Formula	Symmetry	System	observed	Theory	Volume per atom [A^3/atom]
Ge2SbAlTe5	P3m1	-	-	rVV10	30.4
ordered NbWS0.5Se3.5	P3m1	pressurized to 8 GPa	-	GFN1-xTB (tight binding)	16.2
Ti3Pd3GeSi2	P-62m	-	-	PET-OMat-S (machine-learned potential)	15.4
AlB2N3	P-6m2	-	-	PBE+D3(BJ)	10.7
Sr2Hg4TlIn intermetallic	R-3m	-	-	MACE-MPA-0 (machine-learned potential)	28.5
In2AlAs3 (indium aluminum arsenide)	I-4m2	-	-	PET-OMat-S (machine-learned potential)	27.4
HfC (hafnium carbide)	P63mc	-	-	PBE	14.8
purple plague (AuAl2)	Fm-3m	-	volume = 18.00 Å³/atom (diffraction)	r²SCAN	18.0